crystal, symmetry, system, theory, remark, result, observed
monoclinic CuNb2O6, C2/c, (101) slab, r2SCAN, -, surface energy 0.6 J/m2, -
orthorhombic Y2CoIn, Cmcm, -, r2SCAN, -, largest atomic moment 1.54 μB; magnetisation 0.00 T; size of the spin polarisation at Fermi level 0.00 %; lead of parallel spins over the best other order -13 meV per magnetic atom, -
ZnBe3Te4, Pmn21, -, HSE06, -, volume 24 Å³/atom, -
rhombohedral WB2, R-3m, -, r2SCAN, -, calculated band gap 0.0 eV, "WB2 (P63/mmc): band gap = 0 eV (metallic, no gap)"
cubic Sr2Sb2O7, Fd-3m, -, r2SCAN+rVV10, -, volume 13 Å³/atom, -
tetragonal KCu2SbSe4, I-42m, -, r2SCAN+rVV10, -, formation energy -0.4 eV/atom, -
Na3NiAg2Sn3, P-62m, "(10-10) surface, no spin", r2SCAN, -, surface energy 0.6 J/m2, -
alpha-V2O5, Pmmn, -, r2SCAN+rVV10, -, density 3.50 g/cm³; energy above competing phases 13 meV/atom; cohesive energy 5.94 eV/atom, "density = 3.357 g/cm³ (rhombic, 291 K), cohesive energy = 5.6292 eV per atom (0 K)"
hexagonal TaWC2, P6_3/mmc, (10-11) slab, r2SCAN, -, surface energy 2.2 J/m2, -
tetragonal FeTi3TaO10, P4_2nm, -, r2SCAN+U, -, largest atomic moment 4.02 μB; magnetisation 0.00 T; lead of parallel spins over the best other order -8 meV per magnetic atom, -
monoclinic ZrPt5Al, C2/m, (71-1) slab, r2SCAN, -, surface energy 1.8 J/m2, -
rhombohedral ScVO3, R-3, -, HSE06, -, calculated band gap 3.0 eV, -
Nb3Bi, P4/nmm, -, r2SCAN, -, mean surface energy of the equilibrium shape 0.28 J/m²; share of the equilibrium shape on its main form of face 86 %; flatness of the equilibrium shape 11.39; elongation of the equilibrium shape 1; sphericity of the equilibrium shape 0.41, -
orthorhombic Mg3In2AlP3Se3, Pmn2_1, carriers: holes, HSE06, or more, "hole mass in HSE06, in the heaviest direction 50 mₑ", -
Ti2FeNi, Fm-3m, -, r2SCAN, -, largest atomic moment 1.59 μB; magnetisation 0.23 T; size of the spin polarisation at Fermi level 22 %; lead of parallel spins over the best other order 15.1 meV per magnetic atom, -
triclinic Na2W4O13, P-1, -, r2SCAN, -, shear modulus 29 GPa; Young's modulus 76 GPa, -